Calculated properties

## CuPF4 in Cmmm, at 12 GPa
DFT (LDA) results
mean density of states in a window of roughly ±0.2 eV centred on E_F: 0.491 states/eV per atom
max. atomic spin moment m_s: 0.000 Bohr magnetons

## TiVO4 (titanium vanadium oxide) in I-4m2, +1.2% uniaxial strain along [001]
DFT-PBE results
mean atomic volume: 11.4 Å³ per atom

## bismuth(III) telluride, isolated sheet, -1% biaxial strain in its plane
DFT-PBE results
ionisation energy: 5.39 eV

## Sc2TiBiO6 in R3, +2.4% biaxial strain in the (11-20) plane, other dimensions held
DFT-PBEsol results
mean nearest-neighbour distance: 2.053 Å
shortest Bi–X distance (X in the first shell): 2.293 Å
maximum first-shell bond length around bismuth: 2.329 Å

## low quartz (silicon dioxide)
MACE-MPA-0 (machine-learned potential) results
mean atomic volume: 13.4 Å³ per atom
experimental value: volume 12.58 Å³/atom (diffraction)

## zinc(II) oxide, -1% uniaxial strain along [11-20]
HSE06@PBE results
theoretical band gap E_g: 2.43 eV
experimental value: unstrained ZnO (hexagonal, P63mc): band gap 3.3 eV

## Al2NP in P-6m2
PBE+D3 results
E_form: 0.01 eV per atom

## hexagonal silver(I) oxide
DFT-PBEsol results
mean density of states in a window of roughly ±0.2 eV centred on E_F: 0.627 states/eV per atom
⟨v_F⟩: 3.878 10⁵ m/s

## BST50 in P4/mmm, -0.8% uniaxial strain along [001]
rigid-ion Morse (force field) results
mean atomic volume: 12.4 Å³ per atom

## Ga2PAs in P3m1
PET-OMAD-S (machine-learned potential) results
mean atomic volume: 21.4 Å³ per atom

## InAlAsSb in Pmm2, on the lattice of InGaAsSb
PBE+D4 results
G_VRH: 27.35 GPa
Young's modulus (Voigt–Reuss–Hill average): 69.92 GPa

## Fe2Co3Ni3 intermetallic in Pmmm, -2.4% uniaxial strain along [100]
DFT-PBE results
theoretical band gap E_g: 0.00 eV

## TiTa2NbCo8 in P3m1
SevenNet-l3i5 (machine-learned potential) results
remark: without LO-TO splitting
ω_max(Γ): 325 cm⁻¹

## As2STe2, sheet
DFT-PBE results
remark: doubtful
ionisation energy: 5.73 eV

## Mg2AsTe2 in P63/mmc, at 6 GPa
DFT-PBEsol results
(V − V_0)/V_0: -10.09 %

## TaNbCo6 intermetallic in P-6m2, +3.6% uniaxial strain along [1-100], other dimensions held
DFT-PBEsol results
remark: doubtful
strain energy E_s: 18.78 meV atom⁻¹

## HAuO2 in Pmn21
DFT-PBE results
remark: doubtful: the cell's symmetry or starting geometry may have kept it from a lower structure
mean density of states in a window of roughly ±0.2 eV centred on E_F: 0.407 states/eV per atom

## SnGeO2, isolated sheet
PBE0@PBE results
theoretical band gap E_g: 3.55 eV

## marcasite-type RuSb2 in Pnnm, -1.5% biaxial strain in the (100) plane
DFT-PBE results
mean atomic volume: 21.9 Å³ per atom
experimental value: unstrained RuSb2 (Pnnm): volume 21.05 Å³/atom (diffraction)

## ZrTiC2 (zirconium titanium carbide) in P4/mmm
DFT-PBE results
(ρλ)_ab: 27.98 10⁻¹⁶ Ω m²
ρ_0λ along c: 25.61 10⁻¹⁶ Ω m²

## Bi2O2Se in R-3m
PBE+D3 results
mean atomic volume: 20.7 Å³ per atom
experimental value: Bi2O2Se (I4/mmm): volume 18.49 Å³/atom (diffraction)

## SbGaSe2Te in R3m
r²SCAN+D3(BJ)-ATM results
DOS at the Fermi level: 0.081 states/eV per atom

## 6H-silicon carbide, started as P63mc (form 1)
revPBE results
theoretical band gap E_g: 2.03 eV
experimental value: band gap 3.0 eV (6H, 300 K, indirect)

## MnCoPtNi5 intermetallic in Immm
PET-OMat-S (machine-learned potential) results
bulk elastic modulus: 181 GPa

## In2AsP in P-4m2, +1.2% biaxial strain in the (001) plane
GFN1-xTB (tight binding) results
remark: without LO-TO splitting
ω_max(Γ): 323 cm⁻¹

## aluminum nitride, +1.2% uniaxial strain along [0001]
GW (G0W0@PBE) results
theoretical band gap E_g: 5.65 eV
experimental value: unstrained AlN (2H, P63mc): band gap 6.2 eV (direct)

## SrTi2ZrO6 (strontium titanium zirconium oxide) in P4/mmm, at 8 GPa
DFT-PBE results
mean density of states in a window of roughly ±0.2 eV centred on E_F: 0.458 states/eV per atom

## WMoAl4 intermetallic in F222
vdW-DF2 results
remark: doubtful: it includes the strain energy of another functional's geometry
E_form: -0.13 eV per atom

## Ru4GeSi3 in R3, +1.5% biaxial strain in the (0001) plane
DFT-r2SCAN results
strain energy E_s: 7.852 meV atom⁻¹
⟨σ_∥⟩ (tension positive): 6.262 GPa

## TaNbO5 (tantalum niobium oxide) in Pm, +0.75% uniaxial strain along [001]
CHGNet 0.3.0+D3(BJ) (machine-learned potential) results
remark: doubtful
strain energy E_s: 0.227 meV atom⁻¹
uniaxial stress (tension positive): 0.706 GPa

## Ba3Ca intermetallic in P63/mmc
DFT-PBEsol results
mean atomic volume: 48.2 Å³ per atom

## K4CdP2 (potassium cadmium phosphide) in R-3m, -0.8% uniaxial strain along [11-20]
SevenNet-l3i5 (machine-learned potential) results
mean atomic volume: 36.5 Å³ per atom